Within r²SCAN+D3(BJ), La2GeBr2 [P-3m1] (under +2.25% shear between [1-100] and [11-20]) is found to have a calculated smallest direct gap of 0.570 eV.

Within GW (G0W0 from LDA), scandium tantalate [Cmmm] ([010] axis strained uniaxially by +2%) is found to have a calculated smallest direct gap of 4.337 eV.

Within HSE12s, an atomically thin sheet of ordered SnSe0.75Te0.25 is found to have a calculated smallest direct gap of 1.425 eV and a hole mass (harmonic mean over directions) of 0.178 m_e.

Within HSE, delafossite copper gallium oxide is found to have a calculated smallest direct gap of 3.793 eV. As measured, CuGaO2 (Pna21) has a band gap of 1.47 eV (powder, diffuse reflectance absorption edge).

Within rMS-RPBEl, ordered TiI2.5Br0.5 [Amm2] (biaxially strained by +3% in the (001) plane, cell otherwise fixed) is found to have a calculated smallest direct gap of 0.562 eV.

Within HSE06@PBE, ordered HfGe0.5Si0.5O4 [P-4m2] (biaxially strained by +1.5% in the (001) plane, cell otherwise fixed) is found to have a calculated smallest direct gap of 4.643 eV.

Within PBEsol+D3(BJ), RbCdCO3F [P-6m2] (at the lattice parameters of KCdCO3F) is found to have a calculated smallest direct gap of 2.062 eV. When unstrained RbCdCO3F (P-6m2) is measured, the optical gap is 5.05 eV (powder, diffuse reflectance).

Within HSE, ordered Cd0.75Hg0.25S [Pmm2] is found to have a calculated smallest direct gap of 1.620 eV and a hole mass (harmonic mean over directions) of 0.326 m_e.

BiAs7S12 [Pm] (at the lattice parameters of BiAs7Se12) was studied in HSE06+D3(BJ), where its calculated smallest direct gap equals 1.416 eV and its hole mass (harmonic mean over directions) equals 2.667 m_e.

ordered GaSe0.75S0.25 [Cm] (under +2.25% shear between [010] and [100]) was studied in HSE06@PBE, where its calculated smallest direct gap equals 1.888 eV.

ordered In0.6Al0.4P0.6As0.4 [R3m] was studied in r²SCAN, where its calculated smallest direct gap equals 1.148 eV.

Within LC-ωPBE, NaAgI6 [P-1] (-0.75% biaxial strain in the (001) plane) (remark: doubtful: it relaxed to a cell whose proportions differ from the given one's by over 8%) is found to have a calculated smallest direct gap of 5.461 eV, an energy relative to the unstrained cell of 0.203 meV/atom and a mean in-plane stress, positive in tension of -0.098 GPa.

Hf2SnS4Se2 [P3m1] ((0001) biaxial strain, ε = -0.75%) was studied in HSE06+D3(BJ), where its calculated smallest direct gap equals 2.047 eV and its median energy of the optical transitions equals 5.691 eV.

carbon ditelluride [Pbcn] was studied in evGW0@r²SCAN, where its calculated smallest direct gap equals 2.488 eV.

Within GW (G0W0 from PBE), In2GaAlO6 [Cm] (+1% biaxial strain in the (010) plane) is found to have a calculated smallest direct gap of 3.329 eV.

Within LDA, Ca2AuO2Cl [R-3m] ((0001) biaxial strain, ε = -1%) is found to have a calculated smallest direct gap of 2.822 eV.

Within WC, corundum-type indium(III) oxide [R-3c] is found to have a calculated smallest direct gap of 1.181 eV. In experiments on In2O3 (Ia-3), the band gap is 2.61 eV.

Y2Al3BN6 [R3] was studied in r²SCAN, where its calculated smallest direct gap equals 3.075 eV.

Within GW (G0W0 from r²SCAN), ordered Si0.5Ge0.5 [P-6m2] ((10-10) biaxial strain, ε = +1.5%) is found to have a calculated smallest direct gap of 1.351 eV.

Within PBE0, ordered KCuS0.5Te0.5 [Amm2] (at the lattice parameters of Rb2Cu2STe) is found to have a calculated smallest direct gap of 3.221 eV.

Sr3SiO [Imma] (biaxially strained by +1% in the (100) plane, cell otherwise fixed) was studied in HSE, where its calculated smallest direct gap equals 0.643 eV, its energy relative to the unstrained cell equals 1.830 meV/atom and its mean in-plane stress, positive in tension equals 1.234 GPa. Experiment gives unstrained Sr3SiO (Pnma) a band gap of 0.84 eV (powder, diffuse reflectance).

ordered In0.4Al0.6P [R3m] was studied in HSE, where its calculated smallest direct gap equals 2.618 eV.

Within r²SCAN+D3(BJ), C23H11F5O2S2 [P-1] (at 1 GPa) (remark: doubtful: the cell isn't fully relaxed) is found to have a calculated smallest direct gap of 1.733 eV.

Within PBE0, Pb2Y2ZnW2O12 [R-3] ((0001) biaxial strain, ε = -0.5%) is found to have a calculated smallest direct gap of 4.554 eV.

ordered Zr0.75Ti0.25O2 [P-43m] (at 2.5 GPa) was studied in GW (G0W0 from PBEsol), where its calculated smallest direct gap equals 5.427 eV.

selenium(IV) oxide [P2_12_12_1] (at 3 GPa) was studied in r²SCAN0, where its calculated smallest direct gap equals 6.005 eV.

Within HSE, BeCd5Te6 [P3m1] ((11-20) biaxial strain, ε = -1.2%) is found to have a calculated smallest direct gap of 1.730 eV.

Ga5NPAs3 [Cm] (at 8 GPa) was studied in HSE, where its calculated smallest direct gap equals 0.978 eV.

C5H3Cl2N [Fmm2] was studied in HSE06+D3(BJ), where its calculated smallest direct gap equals 5.087 eV.

Within r²SCAN0, AgHg2InS4 [Cm] is found to have a calculated smallest direct gap of 1.486 eV and a median energy of the optical transitions of 6.392 eV.

C8H8BrNO2 [P2_1] (at 2 GPa) was studied in HSE06+D3(BJ), where its calculated smallest direct gap equals 3.545 eV.

Within mTASK, an atomically thin sheet of ordered W0.5Mo0.5S1.5Se0.5 (+2% in-plane uniaxial strain perpendicular to the shortest lattice vector) is found to have a calculated smallest direct gap of 1.803 eV.